With PBEsol, we obtain for PdFe2 in P-3m1 a density of states N(E) averaged over approximately EF ± 0.2 eV of 1.085 states/eV per atom, an avg. Fermi velocity vF of 2.697 10⁵ m/s, an electron spin polarization in an energy window around EF of -72.70 % and a largest on-site spin moment of 2.723 Bohr magnetons.
Calculations on orthorhombic ordered Ta0.5Nb0.5P in Imm2, No. 44 with r2SCAN yield a volume of 15.9 Å^3/atom.
Calculations on cubic PbRuO3 in Pm-3m, No. 221 with PET-OMat-S (machine-learned potential) yield a volume of 12.7 Å^3/atom.
Calculations on monoclinic InBPAs in Pm, No. 6 with PBEsol yield a ρ of 5.122 g/cm³, a nearest-neighbor distance averaged over all atoms of 2.192 angstrom, a cell length a of 6.724 angstrom, a cell parameter along the b axis of 3.641 angstrom, a length of lattice vector c of 6.729 angstrom and a conventional unit-cell parameter β of 114.3 degrees.
Calculations on monoclinic Sr4LaMn5O15 in C2/m, No. 12 with r2SCAN yield a net magnetization of 0.64 μB per atom.
With GFN1-xTB (tight binding), we obtain for tetragonal ordered Zr0.5Ti0.5Se2 in I-4m2, No. 119 (+4.5% biaxial strain in the (001) plane) a computed Eg of 0.00 eV.
With SevenNet-0 (machine-learned potential), we obtain for cubic MgYAuPb in F-43m, No. 216 (+1% biaxial strain in the (001) plane) (remark: without LO-TO splitting) a highest-frequency Γ mode without LO–TO splitting of 177 cm^-1.
Calculations on cubic ZrCo2 in Fd-3m, No. 227 (+1.5% biaxial strain in the (001) plane, other dimensions held) with PBEsol yield a computed Eg of 0.00 eV.
With BLYP, we obtain for AuCu3-type LuGa3 (+4.5% uniaxial strain along [111]) a density of states N(E) averaged over approximately EF ± 0.2 eV of 0.399 states/eV per atom, an avg. Fermi velocity vF of 7.366 10⁵ m/s, a strain energy Es of 7.012 meV/atom and a uniaxial stress (tension positive) of 2.129 GPa.
Calculations on MoReCo2P2 in Pmn21 with PBE yield a density of states N(E) averaged over approximately EF ± 0.4 eV of 0.741 states/eV per atom.
Calculations on orthorhombic LiAuO in Fddd, No. 70 (-2.25% uniaxial strain along [100]) with PBE yield a longest Au–neighbour distance in the first coordination sphere of 2.091 angstrom and a mean lateral strain ε_lat of 1.205 %.
Calculations on monoclinic PtNiGeSi in Pm, No. 6 with PET-OMat-S (machine-learned potential) yield a lowest q = 0 optical phonon frequency ν_opt (minus sign if imaginary) of 84.53 cm^-1.
Calculations on monoclinic KFeSSe in Cc, No. 9 (+3.6% biaxial strain in the (001) plane, other dimensions held) with PBE (remark: not the ground state) yield a net magnetization of 0.68 μB per atom.
Calculations on Al3SbAs2 in P3m1 with PBE yield a C13 of 29.94 GPa, a C33 of 122.0 GPa and a C44 of 30.93 GPa.
With HSE06@PBE, we obtain for rhombohedral ordered MgS0.5Se0.5 in R-3m, No. 166 (+1.2% biaxial strain in the (11-20) plane) a computed lowest direct bandgap of 3.596 eV.
With r2SCAN, we obtain for tetragonal Li2TiWO6 in P4/mmm, No. 123 a ρ of 5.003 g/cm³, a nearest-neighbor distance averaged over all atoms of 1.982 angstrom, a cell length a of 3.834 angstrom, a length of lattice vector c of 7.712 angstrom and an average distance from the Li site to its 4 nearest neighbors of 2.295 angstrom.
With PBE, we obtain for orthorhombic Co2RuPtSi8 in Pmm2, No. 25 a volume of 14.2 Å^3/atom.
Calculations on Cu2CdSnTe2S2 in Fmm2 (+2% biaxial strain in the (001) plane) with SevenNet-l3i5 (machine-learned potential) yield a strain energy Es of 2.971 meV/atom and a mean in-plane stress σ∥ (positive = tensile) of 0.910 GPa.
Calculations on alpha-FeSO4 in Cmcm (spins alternating (001) planes) with revPBE (remark: doubtful: it includes the strain energy of another functional's geometry) yield an energy relative to the ferromagnetically initialized state of -10.06 meV per Fe atom.
Calculations on Y3PbC in Pm-3m (on the lattice of La3PbC) with WC yield a density of states N(E) averaged over approximately EF ± 0.2 eV of 0.593 states/eV per atom.
Calculations on rhombohedral TaVSi2 in R-3m, No. 166 with PBEsol yield a volume of 15.3 Å^3/atom.
Calculations on monoclinic Na3AgH4O4 in Cm, No. 8 (-2.25% uniaxial strain along [010]) with PBEsol (remark: doubtful) yield a hole effective mass (harmonic mean over directions) of 2.551 m0.
With PET-OMAD-S (machine-learned potential), we obtain for hexagonal Ga2BiI in P-6m2, No. 187 (remark: doubtful: it includes the strain energy of another functional's geometry) an E_f of 0.00 eV per atom.
With PBEsol, we obtain for monoclinic MgMnOTe in Pm, No. 6 a net magnetization of 0.05 μB per atom.
Measurements on Nb3Se4 (P63/m) find a volume of 21.48 Å³/atom (diffraction). Calculations on Nb3Se4 in P63/m with r2SCAN+SOC yield a volume of 22.0 Å^3/atom.
With AM05, we obtain for tetragonal InZrCN in P4/mmm, No. 123 a density of states N(E) averaged over approximately EF ± 0.2 eV of 0.209 states/eV per atom and an avg. Fermi velocity vF of 7.490 10⁵ m/s.
With LDA, we obtain for AlN (-0.8% uniaxial strain along [0001]) a hole effective mass (harmonic mean over directions) of 0.698 m0, a strain energy Es of 0.720 meV/atom and a uniaxial stress (tension positive) of -2.529 GPa.
Calculations on cubic OsGe in P213, No. 198 (-0.8% biaxial strain in the (111) plane) with HSE06@PBE yield a computed Eg of 0.76 eV.
Experiment gives AlP (F-43m) a bulk modulus of 95 GPa. Calculations on zinc-blende AlP in F-43m, No. 216 with PBE yield a compression modulus of 82 GPa.
Calculations on rhombohedral Bi2FeAlSe6 in R3, No. 146 with PBEsol yield a ρ of 6.665 g/cm³, a nearest-neighbor distance averaged over all atoms of 2.578 angstrom, a cell length a of 6.907 angstrom, a length of lattice vector c of 17.63 angstrom and a mean first-shell distance at the Se site of 2.543 angstrom.
With LAK, we obtain for tetragonal BaSnNb2O6 in P4/mmm, No. 123 (-3% biaxial strain in the (001) plane) a density of states N(E) averaged over approximately EF ± 0.2 eV of 0.290 states/eV per atom.
Calculations on a sheet of Ge2MoCrTe6 with r2SCAN yield a conduction band minimum below the vacuum level of 4.76 eV.